Simulation summary

Compound; Space group; Case; measured; Functional; Calculated band gap [eV]
SrCaZnGa; F-43m; on the lattice of SrCaMgGa; -; HSEsol; 0.00
GaGeO₃; P3̄1m; ε_[112̄0] = -2.4%, uniaxial; -; HSE06; 4.07
CaZn₂PBr₃; Pm; -; -; evGW@r²SCAN; 3.92
Tl3InP2As2; C2; -; -; optB88-vdW; 0.00
Mn2CdSi; P4/mmm; -; -; HSE06; 0.00
Mg2Zn3Se2Te3; R3m; -; -; PBEsol; 0.91
InGaSe₂; P3m1; at 0.5 GPa; -; HSE06+D3; 1.30
NaGaSTe; Cc; -; -; HSE06; 2.93
SrSnSeTe; Pmm2; -; -; HSE06; 0.74
Ga9NAs8; P31m; -; -; r²SCAN+rVV10; 0.00
iron monoboride; Cmcm; (001) in-plane biaxial strain of +2.4%, no out-of-plane cell relaxation; unstrained FeB (Pnma): band gap = 0 eV (a metal, no gap); r²SCAN+rVV10; 0.00
TiPtSi; F-43m; at 8 GPa; -; PBEsol+DMFT; 0.90
Ga₂C; P6₃/mmc; at the lattice parameters of Al₂C; -; optB88-vdW; 0.00
Ba₃Be₃AsP₂H₃; R3; -; -; HISS+SOC; 2.32
brownmillerite Sr₂In₂O₅; -; ε_[001] = +1%, uniaxial; -; AM05; 1.08
Au3Ag2; C2/m; +2.4% biaxial strain in the (001) plane, other dimensions held; -; HSE06; 0.00
Cs₃AuC₄N₄; R3c; -; -; vdW-DF-cx; 4.13
CsZnAs; C2/m; -; -; ωB97X; 5.56
Hf₄SnPN₂; P6̄m2; -; -; vdW-DF3-opt1; 0.00
CSi₉; R3m; -; -; HSE06; 0.00
AgGaTe2; I-42d; -; band gap = 1.32 eV; HSE06; 1.19
NiPt5Fe2; I4/mmm; -3.6% biaxial strain in the (001) plane; -; HISS; 0.00
Hf₂TiSb; P4/mmm; -; -; HSE12s; 0.00
Ba3HfTiSnO9; P3m1; -; -; LDA+U; 3.37